Calculated properties

As measured, CsSnBr2Cl (alloy, Pm-3m) has a band gap of 2.1 eV (diffuse reflectance). According to G0W0 from r2SCAN, CsSnBr2Cl (Pnma) (start: r²SCAN) has a least direct gap by G0W0 from r2SCAN of 2.07 eV and an excess of the least direct gap over the band gap by G0W0 from r2SCAN of 0.00 eV. According to G0W0 from r2SCAN, Ca₃PdBr₄ (P3̄m1) (start: r²SCAN) has a least direct gap by G0W0 from r2SCAN of 1.79 eV and an excess of the least direct gap over the band gap by G0W0 from r2SCAN of 0.01 eV.